Task: estimate the rVV10 result for C14H8Se2 (P2_1/c, monoclinic).
Answer: V/N 11.5 Å³/atom
In the lab, it shows a volume of 12.07 Å³/atom (298 K, diffraction).

Task: estimate the HSE06 result for SnPbCd2Br4I4 (P-1, triclinic) (under biaxial strain of +0.75% in the (100) plane).
Answer: theoretical lowest direct bandgap 3.220 eV and hole conductivity effective mass (directional harmonic mean) 1.130 mₑ